Calculated properties

Crystal  Space group  System  Method  Remark  Computed bandgap [eV]  experiment
ordered In₀.₇₅Al₀.₂₅P₀.₅Sb₀.₅  Pmm2  -  r²SCAN+SOC  -  0.4  -
Ga₂In₃B₂P₇  R3m  -  DFT-r2SCAN  doubtful: the gap is so narrow that the bands may be crossed or inverted  0.0  -
Si3C  R3m  at 10 GPa  HSE03  -  0.0  -
F  R3̄m  P = 3 GPa  RS-DDH  -  9.1  -
ScGeSe₃  Cmc2₁  -  DFT-HSE06  -  0.0  -
Sn₃Pb₂BeTe₆  C2/m  -  DFT-HSE06  -  0.3  -
ordered Rb₀.₅K₀.₅NaSe₀.₇₅S₀.₂₅  I4mm  -  r²SCAN+D4  -  2.7  -
rock-salt SrO  -  +0.75% [001] uniaxial strain  DFT-HSE06  -  4.7  unstrained SrO (Fm-3m): band gap 5.7 eV